Simulation summary

Q: What does OFR2 give for orthorhombic perovskite VCaO₃?
A: The density of states within about 0.4 eV of the Fermi level is 0.402 states/eV per atom.

Task: estimate the MGGAC result for tetragonal SnCdAg₂Te₄ (I-42m, no. 121).
Answer: calculated smallest direct gap 0.777 eV

Task: estimate the MACE-MPA-0 (machine-learned potential) result for hexagonal WTiAs (P-62m, no. 189) (remark: without LO-TO splitting).
Answer: highest zone-center phonon 279 cm-1

Q: What does DFT (PBEsol) give for cubic BaBiO₃ (barium bismuth oxide) (Pm-3m, no. 221) (at p = 6 GPa)?
A: The density of states within about 0.2 eV of the Fermi level is 0.153 states/eV per atom.

Task: estimate the rev-vdW-DF2 result for trigonal IrSeF (P3m1, no. 156).
Answer: hole mass (harmonic mean over directions) 0.632 m_e, shear modulus (Hill average) 31.51 GPa, Young's modulus (Hill average) 80.07 GPa, elastic constant C11 171.4 GPa and elastic constant C12 59.14 GPa

Task: estimate the HSE06 hybrid DFT result for LaFeO3 (Imma) (+0.8% biaxial strain in the (001) plane).
Answer: largest spin moment on one atom 4.190 μB, energy relative to the unstrained cell 1.418 meV/atom and mean in-plane stress, positive in tension 2.295 GPa
Measurements on unstrained LaFeO3 (orthorhombic perovskite, Pnma) find an ordered moment of 4.6 μB (for Fe).

Task: estimate the PET-OMAD-S (machine-learned potential) result for orthorhombic Zn₅Au₂Y (Immm, no. 71) (under biaxial strain of +1.5% in the (001) plane, other dimensions fixed).
Answer: energy relative to the unstrained cell 4.483 meV/atom and mean in-plane stress, positive in tension 2.681 GPa

Task: estimate the HSE06 hybrid DFT result for monoclinic TlAgRb₂F₆ (C2/m, no. 12) (+2% strain along [100], no Poisson relaxation).
Answer: calculated smallest direct gap 2.718 eV, energy relative to the unstrained cell 0.743 meV/atom and uniaxial stress, positive in tension 1.031 GPa